First-principles data

Calculations on a (110) slab of VCoSi [F-43m] (thickness t = 3.8 Å) with r2SCAN yield a work function of 4.4 eV.
With MACE-MPA-0 (machine-learned potential), we obtain for a (110) slab of chalcopyrite MgSiP2 [I-42d] (thickness t = 8.1 Å) a surface energy of 0.9 J/m2.
With PBEsol, we obtain for a (100) slab of rutile-type IrO2 (thickness t = 9.1 Å) a work function of 6.4 eV.
With PBEsol, we obtain for the (001) surface of diamond-cubic Ge [Fd-3m] (9.9 Å film, hydrogen-capped) an electron affinity of 3.6 eV.
With PBE, we obtain for a neutral Mn-on-Te antisite defect in Zr6MnTe2 [P31m] (periodic cell with 27 atoms) a mean outward shift of the defect site's first shell of neighbours of -0.063 Å and a largest shift of a host atom of 0.086 Å.
Calculations on a free-standing 2D crystal of NbS2 [P63mc] (number of layers: 3) with PBE+D3(BJ) yield a work function of 5.4 eV.
With PBE, we obtain for a Bi-for-Ti substitution (site 1 of 2) in HfZrTi2S8 [Pm] (1/4 substitution) (remark: doubtful: it includes the strain energy of another functional's geometry) a substitution energy of 3.8 eV.
With AM05, we obtain for a neutral Cu interstitial in In4Sb3As [P-43m] (32-atom cell, from the pure elements) (remark: doubtful: it includes the strain energy of another functional's geometry) a formation energy of 1.2 eV.
Calculations on a (11-20) slab of Ga2NP [R3m] (thickness t = 3.5 Å) with PBE+D4 (remark: doubtful: it includes the strain energy of another functional's geometry) yield a surface energy of 0.7 J/m2.
With LAK, we obtain for an O-for-N substitution (site 4 of 6) in ZnAl6SnN8 [Pm] (1/16 substitution) a calculated widest gap near the Fermi level of 1.121 eV and a calculated gap between filled and empty levels of 0.643 eV.
Calculations on a neutral Al vacancy (site 4 of 4) in Al4HfZrC5 [R3m] (vs. pure elements, 33 atoms/cell) with SevenNet-0 (machine-learned potential) yield a formation energy of 4.8 eV.
With PBE, we obtain for a neutral Ru-on-Ni antisite defect in RuNiGe4 [R-3m] (periodic cell with 24 atoms) a density of states within about 0.4 eV of the Fermi level of 0.517 states/eV per atom.
Calculations on CaAgCoAs2 [I-4m2] with SevenNet-l3i5 (machine-learned potential) (remark: not the ground state) yield a volume of 19 Å³/atom.
Calculations on a (001) slab of HoN [Fm-3m] (thickness t = 4.8 Å) with MACE-MPA-0 (machine-learned potential) yield a surface energy of 0.9 J/m2.
With optB88-vdW, we obtain for Se [C2] a volume of 27 Å³/atom. As measured, Se (P21/c) has a volume of 29.25 Å³/atom (150 K, diffraction).
With PBEsol, we obtain for SnGe3Si2N8 [Pm] (remark: doubtful) a formation energy of -0.4 eV/atom.
Calculations on a (010) slab of TiNbSi4 [Amm2] (thickness t = 5.3 Å) with PBE yield a work function of 4.7 eV.
With LDA, we obtain for a (110)-oriented slab of TiSi (~7 Å thick) a work function of 4.7 eV.
With MACE-MPA-0 (machine-learned potential), we obtain for a (0001) slab of A-type Y2O3 [P-3m1] (thickness t = 11.8 Å) a surface energy of 0.8 J/m2. In the lab, Y2O3 (cubic, Ia-3) shows a mean surface energy of 1.66 J/m² (surface enthalpy).
Calculations on a (010) slab of Na2LiRh3O6 [C2/m] (thickness t = 4.7 Å) with r2SCAN yield a mean distance to the nearest neighbour of 2.064 Å, a distance between the film's outermost nuclei of 3.468 Å and a shortest distance between two atoms of 1.974 Å.
With PBE, we obtain for the (100) surface of Sc5InN6 [C2/m] (14.4 Å film) a mean distance to the nearest neighbour of 2.181 Å, a distance between the film's outermost nuclei of 12.94 Å and a shortest distance between two atoms of 2.119 Å.
Calculations on the (100) surface of Ga2PAs [P-4m2] (9.8 Å film) with HSE06@PBE yield an electron affinity of 4.0 eV.
Calculations on the (11-20) surface of Li2NbBiO6 [R-3] (5.3 Å film) with PBE0@PBE yield a calculated band gap of 3.2 eV.
Calculations on SnPbGe2Si16 [Pm] with PBE yield a mean distance from Sn to its 4 nearest neighbours of 2.546 Å and a mean distance from Pb to its 4 nearest neighbours of 2.598 Å.
With PBEsol, we obtain for P substituting for C in Si2CGe [P63mc] (1 in 8) a lattice constant a of 3.505 Å, a lattice constant c of 11.81 Å, a mean distance from the doped site to its 4 nearest neighbours of 2.347 Å and a change in volume per atom of 4.574 %.
Calculations on a (110) slab of MgO (thickness t = 8.9 Å) with r2SCAN yield an ionization energy of 4.8 eV. Experiment gives MgO (Fm-3m) an ionisation energy of 6.7 eV (MIES).
With r2SCAN, we obtain for a (100) slab of Ga5PAs2Sb2 [Imm2] (thickness t = 6.3 Å) (remark: doubtful: it includes the strain energy of another functional's geometry) a surface energy of 0.7 J/m2.
Calculations on a Si-for-N substitution in Ga2Al2NP3 [C2] (1/4 substitution) with PBE yield a lattice constant a of 11.91 Å, a lattice constant b of 5.298 Å, a lattice constant c of 5.303 Å, a mean distance from the doped site to its 4 nearest neighbours of 2.376 Å and a change in volume per atom of 4.556 %.
Calculations on Sc3AlInN5 [Imm2] with r2SCAN (remark: doubtful: it includes the strain energy of another functional's geometry) yield an energy of mixing from Sc3In2N5 and Sc3Al2N5 in the Immm structure of 11.21 meV/atom.
With SevenNet-l3i5 (machine-learned potential), we obtain for a neutral Sc vacancy (site 1 of 4) in Sc3InN4 [C2/m] (vs. pure elements, 32 atoms/cell) a formation energy of 6.9 eV.
With HSE06@PBE, we obtain for a free-standing 2D crystal of Bi3SbTe6 [Pm] (number of layers: 2) (remark: doubtful) an ionization energy of 5.0 eV.
With PBE, we obtain for rutile HfO2 [P42/mnm] a formation energy of -3.5 eV/atom. When HfO2 (P21/c) is measured, the formation enthalpy is -1145 kJ/mol (298 K, Barin thermochemical tables).